{"formula": "wurtzite AlN", "sg": "P63mc", "xc": "PBE+D3(BJ)", "mean electronic relative permittivity": 4.522, "measured": "electronic permittivity = 4.6"}
{"formula": "Al2TeSe", "sg": "R3m", "xc": "PBE+D3(BJ)", "remark": "doubtful", "mean electronic relative permittivity": 7.735, "long-wavelength refractive index (mean over directions)": 2.781}
{"formula": "cadmium thiogallate (CdGa2S4)", "xc": "DFT-r2SCAN", "mean electronic relative permittivity": 5.382, "long-wavelength refractive index (mean over directions)": 2.320, "birefringence (extraordinary less ordinary index)": 0.003, "measured": "electronic permittivity = 6.2 (along c, 300 K), refractive index = 2.3 (in the basal plane)"}
{"formula": "HfZrS4", "sg": "P-3m1", "case": "at 4 GPa", "xc": "PBE+D3(BJ)", "remark": "doubtful", "mean electronic relative permittivity": 11.27}
{"formula": "InAlO3", "sg": "P6_3/mmc", "case": "+0.5% uniaxial strain along [0001]", "xc": "DFT-r2SCAN", "mean electronic relative permittivity": 3.641, "long-wavelength refractive index (mean over directions)": 1.908, "birefringence (extraordinary less ordinary index)": -0.063}
{"formula": "CaF2", "sg": "Fm-3m", "xc": "DFT-PBE", "mean electronic relative permittivity": 2.297, "measured": "electronic permittivity = 2.05 (fluorite, 300 K, FT-IR reflectivity and transmittance with Lorentz fit)"}
{"formula": "GaAl4Sb5", "sg": "Imm2", "xc": "DFT-PBEsol", "remark": "doubtful", "mean electronic relative permittivity": 13.09, "long-wavelength refractive index (mean over directions)": 3.618}
{"formula": "anatase-type ZrO2", "xc": "DFT-PBE", "mean electronic relative permittivity": 4.423, "long-wavelength refractive index (mean over directions)": 2.103, "birefringence (extraordinary less ordinary index)": -0.048, "measured": "ZrO2 (cubic, Fm-3m): refractive index = 2.18 (at 589 nm, cubic zirconia); ZrO2 (phase not stated): electronic permittivity = 4.8 (refractive index squared), size of the birefringence = 0.07"}